{"compound": "Ni", "space_group": "Fm-3m", "system": "+1.5% biaxial strain in the (110) plane", "method": "OFR2", "electronic density of states near the Fermi level (within about 0.2 eV) [states/eV per atom]": 1.502, "⟨vF⟩ [10⁵ m/s]": 2.992, "spin polarisation in the vicinity of the Fermi level [%]": -78.24, "highest spin moment of any atom [μ_B]": 0.684, "ΔE vs. the undeformed cell [meV atom⁻¹]": 5.950, "mean biaxial stress (tension positive) [GPa]": 6.278, "lab value": "unstrained Ni (Fm-3m): ordered moment = 0.62 μB (for Ni, neutron scattering)"}